Calculated properties

Calculations on Cs2K2Cd4AsP3 (#8) (at 1 gigapascals) with CHGNet 0.3.0 (machine-learned potential) (remark: without LO-TO splitting) yield a highest-frequency Γ mode without LO–TO splitting of 223 cm-1.

Calculations on magnesium metasilicate (MgSiO3) (#72) ([001]–[010] shear strain: +3.38%) with GGA-PBEsol (remark: without LO-TO splitting) yield a highest-frequency Γ mode without LO–TO splitting of 1093 cm-1. Measurements on unstrained MgSiO3 (R-3) find a highest zone-centre phonon of 802 cm⁻¹ (powder, 293 K, Raman spectroscopy).

With HISS, we obtain for MgCoSb (#216) (remark: without LO-TO splitting) a highest-frequency Γ mode without LO–TO splitting of 269 cm-1.

With PET-OMAD-S (machine-learned potential), we obtain for MgCd2S2Se (P1) (remark: without LO-TO splitting) a highest-frequency Γ mode without LO–TO splitting of 281 cm-1.

Calculations on NiAs-type scandium monotelluride (uniaxial strain ∥ [11-20]: +1.5%) with HSE (remark: without LO-TO splitting) yield a highest-frequency Γ mode without LO–TO splitting of 212 cm-1.

Calculations on CaAuAs (#186) with SevenNet-l3i5 (machine-learned potential) (remark: without LO-TO splitting) yield a highest-frequency Γ mode without LO–TO splitting of 163 cm-1.

With r2SCAN+D3(BJ)-ATM, we obtain for Sn2HfS3Se3 (#156) (remark: without LO-TO splitting) a highest-frequency Γ mode without LO–TO splitting of 333 cm-1.

With r2SCAN+D3(BJ), we obtain for NbCdCl4 (#12) (remark: without LO-TO splitting) a highest-frequency Γ mode without LO–TO splitting of 340 cm-1.

Calculations on La2NiZnC (#123) with PET-OMat-S (machine-learned potential) (remark: without LO-TO splitting) yield a highest-frequency Γ mode without LO–TO splitting of 743 cm-1.

Calculations on Cd2Mg2S3Se (#25) with WC (remark: without LO-TO splitting) yield a highest-frequency Γ mode without LO–TO splitting of 374 cm-1.

Calculations on AgInC4N4 (#215) with r²SCAN (remark: without LO-TO splitting) yield a highest-frequency Γ mode without LO–TO splitting of 2276 cm-1.

With GGA-PBEsol, we obtain for HfTi2Si6 (C222) (remark: without LO-TO splitting) a highest-frequency Γ mode without LO–TO splitting of 386 cm-1.

Calculations on L11 PtCu (R-3m) (+4.5% biaxial strain in the (11-20) plane, other dimensions held) with HSE (remark: without LO-TO splitting) yield a highest-frequency Γ mode without LO–TO splitting of 164 cm-1.

Calculations on lead(II) telluride (PbTe) (#194) (under uniaxial strain of +1.6% in the [11-20] direction, other dimensions fixed) with HSE (remark: without LO-TO splitting) yield a highest-frequency Γ mode without LO–TO splitting of 106 cm-1. As measured, unstrained PbTe (rocksalt, Fm-3m) has a highest zone-centre phonon of 31.46 cm⁻¹ (296 K, inelastic neutron scattering).

With r²SCAN, we obtain for SrZrO3 (Pnma) (+2.25% shear strain between [010] and [100]) (remark: without LO-TO splitting) a highest-frequency Γ mode without LO–TO splitting of 788 cm-1.

With GGA-PBEsol, we obtain for Na2BaPtO4 (#119) (remark: without LO-TO splitting) a highest-frequency Γ mode without LO–TO splitting of 693 cm-1.

With Stillinger-Weber (force field), we obtain for CdHg4Se3Te2 (#44) (remark: without LO-TO splitting) a highest-frequency Γ mode without LO–TO splitting of 232 cm-1.

With r2SCAN+rVV10, we obtain for ZrHf2SSe5 (P3m1) (remark: without LO-TO splitting) a highest-frequency Γ mode without LO–TO splitting of 319 cm-1.

Calculations on L12 CrNi3 (#221) (under uniaxial strain of +2% in the [001] direction, other dimensions fixed) with MEAM (force field) (remark: without LO-TO splitting) yield a highest-frequency Γ mode without LO–TO splitting of 266 cm-1.

Calculations on CuZn2GaTe4 (#121) ((100)-plane biaxial strain: +1.6%) with HSE (remark: without LO-TO splitting) yield a highest-frequency Γ mode without LO–TO splitting of 200 cm-1.

Calculations on ZnO (F-43m) (-0.8% uniaxial strain along [110]) with optB86b-vdW (remark: without LO-TO splitting) yield a highest-frequency Γ mode without LO–TO splitting of 384 cm-1. Experiment gives unstrained ZnO (P63mc) a highest zone-centre phonon of 551.7 cm⁻¹ (single crystal, 10 K, inelastic neutron scattering).

With r2SCAN+D3(BJ), we obtain for zirconium trisulfide (ZrS3) (#11) (uniaxial strain ∥ [100]: +1.5%) (remark: without LO-TO splitting) a highest-frequency Γ mode without LO–TO splitting of 543 cm-1. Measurements on unstrained ZrS3 (P21/m) find a highest zone-centre phonon of 527 cm⁻¹ (298 K, Ag mode, Raman).

With GGA-PBEsol, we obtain for barium yttrium oxide (BaY2O4) (#227) (remark: without LO-TO splitting) a highest-frequency Γ mode without LO–TO splitting of 556 cm-1.

With GGA-PBEsol, we obtain for Cu2ZnAl2Se5 (Cm) (remark: without LO-TO splitting) a highest-frequency Γ mode without LO–TO splitting of 381 cm-1.

With GGA-PBEsol, we obtain for Rb2AuF5 (#123) (remark: without LO-TO splitting) a highest-frequency Γ mode without LO–TO splitting of 556 cm-1.

Calculations on scandium oxyorthosilicate (Sc2SiO5) (#141) with GGA-PBEsol (remark: without LO-TO splitting) yield a highest-frequency Γ mode without LO–TO splitting of 946 cm-1.

With PET-OMAD-S (machine-learned potential), we obtain for YRh2Sn (#139) (remark: without LO-TO splitting) a highest-frequency Γ mode without LO–TO splitting of 209 cm-1.

With PET-MAD-S 1.6 (machine-learned potential), we obtain for Ca2InCuP2 (#187) (fixed Ca2AuCuP2 cell) (remark: without LO-TO splitting) a highest-frequency Γ mode without LO–TO splitting of 377 cm-1.

Calculations on silver dicyanamide (AgC2N3) (#63) with rev-vdW-DF2 (remark: without LO-TO splitting) yield a highest-frequency Γ mode without LO–TO splitting of 2379 cm-1.

With BLYP, we obtain for MgSc2Zn (Fm-3m) (remark: without LO-TO splitting) a highest-frequency Γ mode without LO–TO splitting of 248 cm-1.

Calculations on L21 Rh2CuSn with r²SCAN (remark: without LO-TO splitting) yield a highest-frequency Γ mode without LO–TO splitting of 210 cm-1.

With PET-MAD-S 1.6 (machine-learned potential), we obtain for Ti2VC2Si (P-6m2) (remark: without LO-TO splitting) a highest-frequency Γ mode without LO–TO splitting of 638 cm-1.